Computed values

ordered InSe0.75S0.25 [P3m1, No. 156] by PBE+D3(BJ) → atomic volume 28.4 Å^3/atom
Sb2CO5 [Imm2, No. 44], under 4.5 GPa by PBE+D3(BJ) → atomic volume 12.4 Å^3/atom
GaBP2 [P3m1, No. 156], under biaxial strain of +0.8% in the (0001) plane by PBEsol → atomic volume 15.8 Å^3/atom
TaWMo2P4 [Amm2, No. 38], under biaxial strain of +2% in the (001) plane by PBEsol → atomic volume 14.8 Å^3/atom
ordered Hf0.125Ti0.875Si [Pmmm, No. 47], -0.8% uniaxial deformation along [010] by PBEsol → atomic volume 14.5 Å^3/atom
HfGeSi4N8 [Pm, No. 6] by GFN1-xTB (tight binding) → atomic volume 12.0 Å^3/atom
CuPF4 [Cmmm], at 12 GPa by PBEsol → atomic volume 11.2 Å^3/atom
TiSi2O6 [C222, No. 21], under biaxial strain of -1% in the (001) plane by PET-OMAD-S (machine-learned potential) → atomic volume 15.6 Å^3/atom
Ba2TiSnO6 [Fm-3m, No. 225], under biaxial strain of -0.8% in the (001) plane by PET-OMat-S (machine-learned potential) → atomic volume 13.8 Å^3/atom
InGaO3 [R3m, No. 160] by MACE-MPA-0 (machine-learned potential) → atomic volume 12.3 Å^3/atom [measured: InGaO3 (P63/mmc): volume 11.42 Å³/atom (diffraction)]
MnCo3 [P-6m2, No. 187] by r2SCAN (remark: doubtful) → atomic volume 11.6 Å^3/atom
RbGaCuAs2 [P-4m2, No. 115] by PET-MAD-S 1.6 (machine-learned potential) → atomic volume 26.5 Å^3/atom